Calculated properties

Within r²SCAN, Pb₂AcLiSe₄ in I4/mmm is found to have a volumetric mass density of 6.877 g/cm^3, an avg. NN distance rNN of 3.039 Å, a cell length a of 6.166 Å, a unit cell dimension c of 12.25 Å and a mean distance between the lithium site and the 6 closest atoms of 3.053 Å.

2H-SnS2 in P-3m1 (-0.8% biaxial strain in the (10-10) plane) was studied in LDA, where its mean atomic volume equals 21.4 Å³/atom.

Within r²SCAN, ordered SrNiRuSi₁.₅Ge₀.₅ in C2 ((001) biaxial strain, ε = +0.75%) is found to have a D(E) averaged from about 0.2 eV below to about 0.2 eV above EF of 0.352 states/eV per atom, an elastic strain energy of 1.170 meV per atom and a ⟨σ∥⟩ (tension positive) of 1.335 GPa.

Al₅Sb₃O₃ in Pmm2 was studied in r²SCAN, where its enthalpy of formation equals -1.21 eV atom⁻¹.

Al2AsSb in R3m (-0.5% uniaxial strain along [11-20]) was studied in r²SCAN, where its lowest optical phonon frequency at Γ (imaginary shown as negative) equals 64.83 cm^-1, its average κL at 300 K equals 46.56 W/(m·K), its 300 K lattice thermal conductivity (LTC) transverse to the c axis equals 49.86 W/(m·K), its lattice thermal conductivity parallel to c (300 K) equals 39.96 W/(m·K) and its Tr(κL)/3 at 300 K with zero isotopic mass variance equals 47.65 W/(m·K).

YAlCO in R-3m was studied in HSE12, where its mean atomic volume equals 13.2 Å³/atom.

Within HSE, ordered Ba₀.₅Ca₀.₅AgP in P-3m1 is found to have a calculated energy gap of 0.57 eV.

ordered Mg₀.₈Zn₀.₂S₀.₆Se₀.₄ in R3m was studied in r²SCAN, where its calculated minimum direct band gap equals 2.801 eV.

B1 chromium monocarbide ((110) biaxial strain, ε = -0.8%) was studied in r²SCAN (remark: without LO-TO splitting), where its maximum zone-center phonon frequency (no LO-TO splitting) equals 462 cm^-1.

Within LDA+SOC, ordered Ga₀.₇₅In₀.₂₅As₀.₅Sb₀.₅ in Pmm2 is found to have a mean atomic volume of 26.1 Å³/atom.

Within r²SCAN, strontium molybdate in I4₁/amd is found to have a volumetric mass density of 4.089 g/cm^3, an avg. NN distance rNN of 1.893 Å, a cell length a of 7.677 Å, a unit cell dimension c of 6.824 Å and a mean distance between the strontium site and the 8 closest atoms of 2.615 Å. In experiments on SrMoO4 (I41/a), the density is 4.662 g/cm³ (298 K).

SnPd₂La₂As in P-6m2 (under 2 GPa pressure) was studied in PET-OMat-S (machine-learned potential), where its lowest optical phonon frequency at Γ (imaginary shown as negative) equals -42.47 cm^-1.

trigonal silver fulminate (AgNCO) in R-3 was studied in PBE0, where its mean atomic volume equals 17.9 Å³/atom. Experiment gives it a volume of 16.27 Å³/atom (diffraction).

Within vdW-DF-cx, H₂Hg₂O₃ in P-3m1 is found to have a stiffness matrix element C33 of 84.54 GPa, a stiffness matrix element C44 of 1.71 GPa and a Poisson's ratio from the Hill-averaged bulk and shear moduli of 0.443.

Ge₂SnTe₃S in Cm was studied in HSE, where its D(E) averaged from about 0.4 eV below to about 0.4 eV above EF equals 0.235 states/eV per atom and its excess enthalpy over a mechanical mixture of C2/m Ge₂SnTe₄ and C2/m Ge₂SnS₄ equals 13.32 meV per atom.

Cs2CaCl4 in I4/mmm was studied in r²SCAN, where its volumetric mass density equals 2.966 g/cm^3, its avg. NN distance rNN equals 2.918 Å, its cell length a equals 5.379 Å, its unit cell dimension c equals 17.32 Å and its average Cl nearest-neighbor distance equals 2.708 Å.

Al₂Ga₄N₃P₃ in P3m1 was studied in HISS, where its calculated energy gap equals 0.56 eV.

Sn₂GePb₅ in Cmm2 ((001) in-plane biaxial strain of +3%, no out-of-plane cell relaxation) was studied in HSE, where its calculated energy gap equals 0.00 eV.

tellurium in P3₁21 (+1% axial strain in the [0001] direction) was studied in r²SCAN, where its lowest optical phonon frequency at Γ (imaginary shown as negative) equals 81.05 cm^-1.

Pd₂ScZn₂ in C2/m was studied in HSE, where its mean atomic volume equals 16.1 Å³/atom.

AlNiGe in F-43m (under 12 GPa pressure) was studied in HSE, where its lowest optical phonon frequency at Γ (imaginary shown as negative) equals 246.6 cm^-1.

Within r²SCAN, SiO2 in Ibam (-2.4% uniaxial strain along [100]) is found to have an elastic strain energy of 1.338 meV per atom and a uniaxial stress (tension positive) of -1.469 GPa.

KBC in P6₃/mmc was studied in HSE, where its volumetric mass density equals 2.987 g/cm^3, its avg. NN distance rNN equals 2.046 Å, its cell length a equals 2.849 Å, its unit cell dimension c equals 9.796 Å and its mean distance between the potassium site and the 18 closest atoms equals 2.916 Å.

AlCoIrSc in F-43m was studied in r2SCAN-L, where its calculated energy gap equals 0.00 eV.

KAuC2 in P42/mmc (+2.4% biaxial strain in the (001) plane) was studied in r2SCAN+rVV10, where its elastic strain energy equals 18.84 meV per atom and its ⟨σ∥⟩ (tension positive) equals 5.075 GPa.

BaCaCu2Si2 in P-3m1 was studied in MACE-MPA-0 (machine-learned potential), where its mean atomic volume equals 22.7 Å³/atom.

Ag₅Sr in F-43m was studied in MACE-MPA-0 (machine-learned potential), where its mean atomic volume equals 21.8 Å³/atom. Measurements on Ag5Sr (P6/mmm) find a volume of 21.47 Å³/atom (diffraction).

Al₂CaSe₄ in I-4 was studied in r2SCAN+D3(BJ), where its static dielectric constant ε0 equals 9.9.

SnZnAu₂STe₃ in Cm was studied in GGA-PBEsol, where its mean atomic volume equals 28.5 Å³/atom.

Within rVV10, PtSeTe in C2/m (sheared by +0.75% between the [010] and [001] axes) is found to have a lowest optical phonon frequency at Γ (imaginary shown as negative) of 70.08 cm^-1.

Within r2SCAN+SOC, InTlRb₂Te₂ in Pm is found to have an enthalpy of formation of -0.74 eV atom⁻¹.

cadmium nitride in R-3c was studied in r²SCAN, where its volumetric mass density equals 7.775 g/cm^3, its avg. NN distance rNN equals 2.255 Å, its cell length a equals 5.822 Å, its unit cell dimension c equals 15.95 Å and its mean distance between the cadmium site and the 4 closest atoms equals 2.347 Å. Experimentally, Cd3N2 (Ia-3) has a density of 7.67 g/cm³.